compound  symmetry  case  expt.  theory  remark  theoretical energy gap [eV]
CdZnSSe  P3m1  +1% biaxial strain in the (0001) plane  Cd0.5Zn0.5S0.5Se0.5 (wurtzite, P63mc): band gap = 2.43 eV (film, 300 K, optical transmission)  DFT-LDA  -  0.79
La2FeSiO6  No. 123  -  -  SCAN  -  0.00
ordered RbGeCl1.5Br1.5  No. 115  lattice fixed to that of Cs2Ge2Cl3Br3  -  HSE06@PBE  -  0.99
SiAl5  No. 12  -  -  DFT (PBEsol)  -  0.00
Mg3SbAs  No. 67  1.5 GPa  -  LAK  -  0.00
MgGeN2  P3m1  -0.8% uniaxial strain along [0001]  MgGeN2 (Pna21): band gap = 4.28 eV (film, optical transmittance)  PW91  -  0.00
KNa2AuO2  No. 107  -  -  GW (G₀W₀@PBE)  doubtful: the step to a band edge, which was taken from another method's bands, may not hold here  3.73
ordered W0.5Mo0.5Ge0.25Si1.75  No. 99  biaxial ε∥ = -2.4%, (001) plane  -  revTPSS  -  0.00
ordered In0.5Al0.5N  No. 122  -  In0.5Al0.5N (alloy, wurtzite, P63mc): optical gap = 2.56 eV (film, sputtered on sapphire, degenerate n-type 10^20-10^21 cm-3, Burstein-Moss shifted)  HSE06@PBE  -  2.36
C  Fmmm  -  C (phase not stated): band gap = 5.2 eV  DFT (PBEsol)  -  0.00
Li5SbO5  No. 12  -  -  GLLB-SC  -  5.73
Ce2CoAgIn  No. 26  biaxial ε∥ = +1%, (100) plane  -  DFT (PBE)  -  0.00